Calculated properties

When wurtzite-kesterite CZSiS (biaxial ε∥ = -1.5%, (001) plane) is calculated with r²SCAN+D4, the volume is 17.4 Å³ per atom. In experiments on unstrained Cu2ZnSiS4 (Pmn21), the volume is 18.26 Å³/atom (296 K, diffraction). We ran r²SCAN-L on GaHf4InO2 (P-6m2) and found that its volume is 15.9 Å³ per atom. When Ag2AuZr (I4/mmm) is calculated with MACE-MPA-0 (machine-learned potential), the volume is 18.5 Å³ per atom. When Y3B2 (R-3m) is calculated with r²SCAN+D3(BJ), the volume is 22.9 Å³ per atom.